Simulation summary

formula & space group & case & method & remark & result & expt. \\
\hline
Zr₂Hf₂C₃P & R-3m & - & r²SCAN & doubtful: it includes the strain energy of another functional's geometry & heat of formation -1.19 eV atom⁻¹ & - \\
PtCo & P6₃/mmc & ferromagnetic (10-10) sheets with alternating magnetization & PBEsol & - & cell volume per atom 13.1 Å³ per atom & PtCo (P4/mmm): volume 13.34 Å³/atom (diffraction) \\